Calculated properties

Formula & Case & Functional & Theoretical band gap [eV] & experiment \\
\hline
Föppl-structure lithium peroxide & [11-20] axis strained uniaxially by +1% & PBEsol & 2.12 & unstrained LiO (P63/mmc): optical gap 3.0 eV (powder, 295 K, UV/Vis diffuse reflectance) \\